When CdO3Sr2 (Immm, orthorhombic) (with the lattice vectors of Ca2CdO3) is calculated with HSE06 hybrid DFT, the computed VBM–CBM gap is 1.71 eV.
We ran WC on TaNb2SiC4 (P3m1) and found that its computed VBM–CBM gap is 0.00 eV.
When C2NZr3 (P-3m1, trigonal) is calculated with DFT (PBEsol), the computed VBM–CBM gap is 0.00 eV.
We ran DFT (PBEsol) on SrSi2 (strontium disilicide) (P63mc, hexagonal) and found that its computed VBM–CBM gap is 0.00 eV. When SrSi2 (P4332) is measured, the band gap is 0.04 eV (polycrystal, electrical transport).